First-principles data

sulvanite Cu3NbS4 (P-43m) by r2SCAN+D4 => unit-cell parameter a 5.450 Å; vs lab value: a = 5.501 Å (powder XRD)
antimony arsenide (SbAs) (R3m) by RPBE => unit-cell parameter a 4.111 Å, unit-cell edge length c 11.646 Å; vs lab value: a = 4.066, c = 10.889 Å (single crystal, 295 K, single-crystal X-ray diffraction)
KPb2Cl5 (P21/c) by r2SCAN+D4 (remark: it relaxed far from the starting structure) => unit-cell parameter a 8.833 Å, b-axis lattice constant 7.927 Å, unit-cell edge length c 12.490 Å, β 89.99 degrees
Zn2CaP2 (P-3m1) by optB88-vdW => unit-cell parameter a 4.038 Å, unit-cell edge length c 6.809 Å; vs lab value: a = 4.038, c = 6.836 Å (CaAl2Si2 type, X-ray diffraction)